Computed values

compound, space group, case, functional, remark, result, experiment
zinc-blende BP, F-43m, -, DFT (PBEsol), -, average κL at room temperature 512.7 W m-1 K-1; average lattice thermal conductivity of the isotopically pure crystal at room temperature 573.4 W m-1 K-1, thermal conductivity 4.6 W/(cm K) (zincblende)
hcp Ag, P63/mmc, at p = 4.5 GPa, DFT (PBEsol), -, ρ(300 K) 1.8 μΩ cm, Ag (Fm-3m) at ambient pressure: resistivity 1.59 μΩ cm (bulk)
Re3Os, Pm-3n, -, DFT (PBE), -, DOS within ~0.2 eV of EF 0.798 states/eV per atom, -
Sc3BTl, Pm-3m, -, DFT (PBEsol), -, V/N 19.9 Å3/atom, volume 18.47 Å³/atom (diffraction)
TiWAl6, P4/mmm, -, SevenNet-l3i5 (machine-learned potential), -, K0 129 GPa, -
half-Heusler LuNiBi, F-43m, -, DFT (PBEsol), without LO-TO splitting, ω_max(Γ) 182 cm-1, -
alpha-Zr, P63/mmc, -1.2% uniaxial strain along [11-20], DFT (PBEsol), -, DOS within ~0.2 eV of EF 1.036 states/eV per atom; unscreened plasma energy averaged over polarisation directions 4.190 eV; direction-averaged ρλ 12.22 10⁻¹⁶ Ω m²; strain energy per atom 0.951 meV/atom; applied uniaxial stress (σ > 0 for tension) -1.143 GPa, -
BeWO4, F-43m, -, DFT (PBEsol), -, K0 87 GPa, -
hexagonal close-packed Zn, -, -, PBEsol+D3(BJ), -, product of resistivity and electron mean free path along the c direction 6.474 10⁻¹⁶ Ω m², -
NbVIr6, Fm-3m, -, DFT (PBE), -, calculated band gap 0.00 eV, -
gamma-VH2, Fm-3m, -, DFT (PBE), -, V/N 6.2 Å3/atom, volume 6.49 Å³/atom (diffraction)
Au, -, +1% isotropic strain within the (001) plane, DFT (r2SCAN), -, DOS within ~0.2 eV of EF 0.270 states/eV per atom; Fermi velocity averaged over the Fermi surface 14.29 10⁵ m/s; unscreened plasma energy averaged over polarisation directions 9.096 eV; Drude ħω_p (ab-plane component) 9.100 eV; Drude plasma frequency for light polarized along c 9.087 eV; direction-averaged ρλ 8.573 10⁻¹⁶ Ω m², "unstrained Au (Fm-3m): plasma energy 9 eV (Drude, interband term separate), plasma energy 8.7 eV, plasma energy 9.03 eV"
Ti2VC2N, I4mm, -, PET-OMat-S (machine-learned potential), without LO-TO splitting, ω_max(Γ) 656 cm-1, -
3C-SiC, F-43m, at p = 8 GPa, GFN1-xTB (tight binding), -, V/N 10.9 Å3/atom, SiC (F-43m) at ambient pressure: volume 10.35 Å³/atom (diffraction)
matlockite-type BaFI, -, -, PET-OMAD-S (machine-learned potential), -, lowest Γ-point phonon frequency excluding acoustic modes (imaginary reported as negative) 60.62 cm-1, -
AlAs, -, "under biaxial strain of +1.6% in the (111) plane, other dimensions fixed", PBE+D3, -, calculated minimum direct band gap 1.542 eV, unstrained AlAs (F-43m): smallest direct gap 3.02 eV (300 K)
ZrWN, P4/nmm, -, SevenNet-l3i5 (machine-learned potential), -, elastic tensor component C11 301.9 GPa; elastic tensor component C12 201.2 GPa; elastic tensor component C13 113.0 GPa; elastic tensor component C33 342.9 GPa; elastic tensor component C44 56.25 GPa, -
ceria (CeO2), Fm-3m, -, hybrid DFT (HSE06), -, calculated band gap 3.60 eV, "band gap 3.2 eV (fluorite, single crystal, UV-visible absorption)"
WGeSi, I4mm, -, DFT (r2SCAN), -, phonon-limited basal-plane resistivity at room temperature 16.20 μΩ cm; phonon-limited resistivity along the c axis at room temperature 10.98 μΩ cm; electron-phonon interaction constant lambda 0.093; electron mean free path at room temperature 37.99 nm, -
rutile SnO2, P42/mnm, +0.75% biaxial strain in the (001) plane, DFT (PBEsol), -, elastic tensor component C13 135.5 GPa; elastic tensor component C33 404.6 GPa; elastic tensor component C44 86.46 GPa; strain energy per atom 1.071 meV/atom; mean in-plane stress σ∥ (positive = tensile) 2.087 GPa; VRH Poisson's ratio 0.293, "unstrained SnO2 (P42/mnm): C13 155.5 GPa (single crystal), C33 449.6 GPa (single crystal); unstrained SnO2 (cassiterite (rutile structure), P42/mnm): C44 103.1 GPa (298 K); unstrained SnO2 (rutile, P42/mnm): Poisson's ratio 0.294 (298 K, Hill average from single-crystal constants, ultrasonic pulse)"
α-Li2O, -, at p = 9 GPa, GW (G0W0 from LDA), -, calculated band gap 7.96 eV, Li2O (Fm-3m) at ambient pressure: band gap 8.0 eV
rock-salt CaTe, Fm-3m, -1% biaxial strain in the (111) plane, DFT (PBE), -, calculated band gap 1.35 eV, unstrained CaTe (Fm-3m): optical gap 4.1 eV
C15 ZrMo2, Fd-3m, at 2.5 GPa, DFT (PBEsol), -, DOS within ~0.2 eV of EF 0.539 states/eV per atom; unscreened plasma energy averaged over polarisation directions 5.177 eV; direction-averaged ρλ 11.29 10⁻¹⁶ Ω m², -
NbMo, Pm-3m, superlattice with 1/1 periodicity, DFT (PBE), -, "speed of sound (longitudinal, polycrystalline) 5.878 km/s; vt (polycrystal) 2.913 km/s; θD from the mean sound velocity 379.9 K", "Nb0.5Mo0.5 (alloy, bcc, Im-3m): Debye temperature 380 K (calorimetric)"